First-principles data

| crystal | space group | case | method | calculated electronic band gap [eV] | lab value |
|---|---|---|---|---|---|
| Cu4Al | I4/m | (101) surface, 9.2 Å film | hybrid DFT (HSE06) | 0.0 | - |
| BaSc₂S₃ | P3̄m1 | - | r2SCAN+SOC | 0.0 | - |
| YZr2Ga | Cmcm | (110) surface, 12.5 Å film | DFT (PBEsol) | 0.0 | - |
| Ta2Nb9 | C2/m | - | SCAN | 0.0 | - |
| CoMoP₂(101̄0) slab | P6₃/mmc | slab thickness = 14.2 Å | hybrid DFT (HSE06) | 0.0 | - |
| Co₂Al₃ | R3̄m | - | hybrid DFT (HSE06) | 0.0 | - |
| Ga₅AlN₃As₃(101̄0) slab | P31m | slab thickness = 16.0 Å | vdW-DF-cx | 0.0 | - |
| Hf₃Pd₂NiGaAl₂ | Amm2 | - | mBEEF | 0.0 | - |
| Ba3Ag2Sn2 | C2/m | (010) surface, 4.9 Å film | hybrid DFT (HSE06) | 0.0 | - |
| NaAgGaAlO₄ | I4̄ | - | hybrid DFT (HSE06) | 2.9 | - |
| Ga₂PBi(110) slab | I4̄2d | slab thickness = 8.3 Å | WC | 0.8 | - |
| Ti₃Ni₃Ge₂Si(101̄0) slab | P6̄2m | slab thickness = 10.7 Å | DFT-LDA | 0.0 | - |
| CsAlCl4 | Pnma | (100) surface, 5.8 Å film | HISS | 7.5 | - |
| CdCl2-type CoCl₂ | - | - | hybrid DFT (HSE06) | 4.1 | optical gap 3.35 eV (single crystal, charge-transfer absorption edge) |
| Sn₄GeS₅Se₅ | Cm | 2D sheet, 1 layer thick | HSE06+D3 | 1.5 | - |
| SrAu₂SnS₄(010) slab | I222 | slab thickness = 19.0 Å | HSE03 | 1.9 | - |